## Ruddlesden-Popper Ba2ZrO4 (I4/mmm)
ωB97X results
calculated band gap: 9.78 eV

## LaY3PtCu3 (Pmm2)
DFT (r2SCAN) results
calculated band gap: 0.00 eV

## CuNb2O6 (P-1), (100) surface, 7.3 Å film
hybrid DFT (HSE06) results
remark: not the ground state
calculated band gap: 3.20 eV
expt.: bulk CuNb2O6 (phase not stated): band gap = 1.9 eV

## MgZnSi₂Sb₂As₂ (C2)
r²SCAN+SOC results
calculated band gap: 0.64 eV

## HfSeH₂ (R3̄m), sheet, 3 layers
r²SCAN+rVV10 results
calculated band gap: 1.01 eV

## Ti₅WCo₄ (P4/mmm)
HISS results
calculated band gap: 0.00 eV

## IrSn₄(100) slab (P4/nbm), 12.7 Å film
DFT-LDA results
calculated band gap: 0.00 eV
expt.: bulk IrSn4 (I41/acd): band gap = 0 eV (a metal, no gap)

## LiCuAl₂Se₄ (I4̄2m)
DFT (PBEsol) results
calculated band gap: 1.34 eV

## Rh4Ni5 (I4/mmm), (100) surface, 11.6 Å film
hybrid DFT (HSE06) results
calculated band gap: 0.00 eV

## Sc₂GaSn₃(101) slab (I4₁/amd), 8.2 Å film
DFT (r2SCAN) results
calculated band gap: 0.00 eV

## Rb₂PdH₄(100) slab (P4₂/mnm), 11.6 Å film
DFT (r2SCAN) results
calculated band gap: 3.18 eV

## Hf4RhPd (Cmmm)
r²SCAN+SOC results
calculated band gap: 0.00 eV